DFT results

SnSSe in C2/m, free-standing 2D crystal, 1 layer thick by PBE+D3(BJ) -> calculated E<sub>g</sub> 0.93 eV; vs observed: SnSSe (alloy, P-3m1): band gap = 1.59 eV (nanostructure, diffuse reflectance)
Ge<sub>2</sub>SbAlSe<sub>5</sub> in P3m1, free-standing 2D crystal, 1 layer thick by LDA+SOC -> calculated E<sub>g</sub> 0.57 eV
GeSiO4 in P-421m, (100) surface, 4.3 Å film by HSEsol -> calculated E<sub>g</sub> 4.98 eV
ZrGa2-type TiAl<sub>2</sub>, (100) face, 9.8 Å slab by DFT-r2SCAN -> calculated E<sub>g</sub> 0.00 eV